Simulation summary

With r²SCAN, we obtain for Y3Mg3Ir2Au in P-62m a volume of 21.1 Å³/atom.
With r²SCAN, we obtain for Ta4GaSi in I422 a volume of 16.4 Å³/atom.
Calculations on intermetallic TiCoPt2 in P4/mmm with r²SCAN yield a volume of 14.0 Å³/atom.
In the lab, SrAg2Sn2 (I4/mmm) shows a volume of 25.58 Å³/atom (diffraction). Calculations on SrAg2Sn2 in I4/mmm with r²SCAN yield a volume of 25.8 Å³/atom.
With r²SCAN, we obtain for barium magnesium aluminum germanide (Ba2MgAl3Ge4) in P-4m2 a volume of 23.4 Å³/atom.
Calculations on Li4Co2OF7 in Pc with r²SCAN+U yield a volume of 10.2 Å³/atom.
With r²SCAN+rVV10, we obtain for TlH2I3 in C2/c a volume of 31.0 Å³/atom.
With r²SCAN, we obtain for Fe3Cu in Cmmm a volume of 11.7 Å³/atom.
With r²SCAN+U+rVV10, we obtain for rubidium thallium chromium chloride (RbTl2CrCl6) in P2_1/c a volume of 28.4 Å³/atom.
With r²SCAN, we obtain for intermetallic K2RaPb4 in C2/c a volume of 39.4 Å³/atom.
Calculations on rubidium iron chromium oxide (RbFeCr2O8) in Pnma with r²SCAN+U yield a volume of 14.6 Å³/atom.
With r²SCAN, we obtain for intermetallic Y3Rh4 in R-3 a volume of 18.9 Å³/atom.
With r²SCAN, we obtain for intermetallic Hf2Zn in I4/mcm a volume of 19.2 Å³/atom.
With r²SCAN, we obtain for copper chromium hafnium sulfide (CuCrHfS4) in Imma a volume of 18.7 Å³/atom.
Calculations on PdCs2Br2F2 in Pmm2 with r²SCAN+rVV10 yield a volume of 30.2 Å³/atom.
Calculations on K4PaNb3O12 in Im-3m with r²SCAN yield a volume of 13.7 Å³/atom.
As measured, LaAuIn (P-62m) has a volume of 24.79 Å³/atom (diffraction). With r²SCAN, we obtain for intermetallic LaAuIn in Imm2 a volume of 25.9 Å³/atom.
With r²SCAN, we obtain for TiCu2 in Cmcm a volume of 13.1 Å³/atom.
Calculations on intermetallic Ru4Al13 in C2/m with r²SCAN yield a volume of 15.2 Å³/atom.
Calculations on Zr6ZnGa5 in Immm with r²SCAN yield a volume of 18.6 Å³/atom.
With r²SCAN+rVV10, we obtain for Ca3Al2Sb4 in C2/c a volume of 29.4 Å³/atom.
Calculations on intermetallic Y2PtGa3 in Cm with r²SCAN yield a volume of 19.8 Å³/atom.
Calculations on barium strontium lanthanum telluride (Ba4SrLa3Te8) in R-3m with r²SCAN+rVV10 yield a volume of 38.1 Å³/atom.
Calculations on copper nickel telluride (CuNiTe) in F-43m with r²SCAN yield a volume of 16.5 Å³/atom.